Calculated properties

compound; space group; case; experiment; method; remark; mean atomic volume [Å³ per atom]
orthorhombic SiC; Imm2; P = 8 GPa; SiC (R3m) at ambient pressure: volume 10.36 Å³/atom (diffraction); HSE06; -; 10.8
cubic Al₂PtNi; Fm3̄m; -; -; PBEsol; -; 13.1
rhombohedral ordered In₀.₃₇₅Ga₀.₆₂₅P₀.₂₅As₀.₇₅; R3m; (0001)-plane biaxial strain: -0.8%; -; r2SCAN; -; 23.9
orthorhombic ordered CsMg₀.₅Zn₀.₅AgSe₂; C222; -; -; PET-OMAD-S+D3(BJ) (machine-learned potential); -; 26.3
tetragonal AgTi₂; I4/mmm; -; -; EAM (force field); -; 17.9
tetragonal CdZnPbBeS₄; I4̄; -; -; r2SCAN; -; 22.0
cubic AuMoZrHf; F4̄3m; -; -; r2SCAN; -; 18.8
tetragonal Sr₂Ba₂As₂O; I4/mmm; -; -; r2SCAN; -; 29.7
Li2CaMgBr4Cl2; P1; -2% uniaxial strain along [010]; -; r2SCAN; -; 24.6
hexagonal ordered RbCd₀.₅Zn₀.₅Sb; P6̄m2; -; -; LDA; -; 32.7
monoclinic ordered Sn₀.₂₅Si₀.₇₅; Cm; -; -; HSE06; -; 23.3
tetragonal SnAgIrHf; I4̄m2; -; -; r2SCAN; -; 18.0
tetragonal PtRu₂; I4/mmm; -; -; HISS; -; 13.7
monoclinic ZnSnPb₂Se₄; Pm; -; -; vdW-DF; -; 34.8
MnFe2Pd3; P4/mmm; -; -; PET-OMat-S (machine-learned potential); not the ground state; 14.2
tetragonal ZnAu₆Mo; P4/mmm; -; -; HSE06; -; 17.4
monoclinic ordered In₀.₅Ga₀.₅S; P2₁/m; (010)-plane biaxial strain: +1.6%; -; LDA; -; 26.0
trigonal Pt₂TaSSe₅; P3m1; (0001)-plane biaxial strain: -0.8%; -; HSE06+D3(BJ); -; 19.6
orthorhombic Sn₂Si₂Ge₃C; Cmm2; -; -; OFR2; -; 21.1
CuIrSnS4; Imma; -; -; PET-OMat-S (machine-learned potential); -; 19.3
Rh4NiPtAl6; I4/mmm; -; -; optB88-vdW; -; 13.8
cubic GaCoRuZr; F4̄3m; -; -; HSE06; -; 14.4
rhombohedral graphite (C); -; (0001)-plane biaxial strain: -2.4%; unstrained C (R-3m): volume 8.74 Å³/atom (diffraction); vdW-DF3-opt2; -; 8.2
tetragonal InTa₃; P4/mmm; (100)-plane biaxial strain: -2.4%; -; MS2; -; 18.0